| crystal | space group | case | experiment | method | remark | result |
|---|---|---|---|---|---|---|
| BiNbO4 | C2/c | (010) surface, 11.2 Å film | - | HSE | - | E_vac − E_CBM 4.26 eV |
| Y3NbO7 | C2221 | neutral Nb vacancy, 44-atom cell, from the pure elements | - | HSE | doubtful: it includes the strain energy of another functional's geometry | E_form 17.28 eV |
| Ca2Pt4ZnSn3 | P-4m2 | neutral Sn vacancy (4-fold site), 30-atom cell | - | AM05 | - | density of states N(E) averaged over approximately E_F ± 0.4 eV 0.504 states/eV per atom |
| FrNbF6 | R-3 | (11-20) surface, 12.2 Å film | - | TM | - | E_vac − E_CBM 3.93 eV |
| antifluorite Mg2Ge | Fm-3m | Cl substituting for Ge, 1 in 16 | - | optB88-vdW | doubtful: it includes the strain energy of another functional's geometry | ΔE_sub 0.19 eV |
| beta-PbO2 | P42/mnm | C substituting for O, 12.5% C | - | r²SCAN | - | a 5.072 Å; length of lattice vector c 3.443 Å; avg. dopant–NN distance (3 neighbors) 2.287 Å; volume change per atom 4.662 % |
| double perovskite La2O6TiZn | - | - | volume 12.33 Å³/atom (diffraction) | r2SCAN+rVV10 | - | cell volume per atom 12.2 A^3/atom |
| β2-F6Na2Th | - | (10-10)-oriented surface, film thickness 15.6 Å | - | HSE | - | IP 9.38 eV |